WC predicts that MgPbSe2 [P4/mmm, #123] (remark: without LO-TO splitting) has a highest optical phonon frequency at Γ of 140 cm⁻¹.
As measured, C2H3N (P21/c) has a highest zone-centre phonon of 3000 cm⁻¹ (81 K, infrared transmission). r²SCAN+D3(BJ) predicts that C2H3N [P21/c] (remark: without LO-TO splitting) has a highest optical phonon frequency at Γ of 3127 cm⁻¹.
SevenNet-0 (machine-learned potential) predicts that MgSb2O6 (magnesium antimonate) [P-421m, #113] (remark: without LO-TO splitting) has a highest optical phonon frequency at Γ of 772 cm⁻¹.
SevenNet-0 (machine-learned potential) predicts that Sc2PtAl4Sn2 [I4/mmm, #139] (remark: without LO-TO splitting) has a highest optical phonon frequency at Γ of 314 cm⁻¹.
Experiment gives unstrained HfO2 (monoclinic, P21/c) a highest zone-centre phonon of 774 cm⁻¹ (highest Raman-active mode, Raman spectroscopy). DFT-PBEsol gives monoclinic hafnium dioxide (-2.25% isotropic strain within the (001) plane) (remark: without LO-TO splitting) a highest optical phonon frequency at Γ of 813 cm⁻¹.
PET-OMat-S (machine-learned potential) predicts that CdCoAl4O8 [F-43m, #216] (remark: without LO-TO splitting) has a highest optical phonon frequency at Γ of 797 cm⁻¹.
MACE-MPA-0 (machine-learned potential) predicts that Mn2Fe5Pt3 [P2/m, #10] (remark: without LO-TO splitting) has a highest optical phonon frequency at Γ of 243 cm⁻¹.
r²SCAN+D3(BJ) predicts that C2H4Sb4 [Cc, #9] (P = 1.5 GPa) (remark: without LO-TO splitting) has a highest optical phonon frequency at Γ of 3039 cm⁻¹.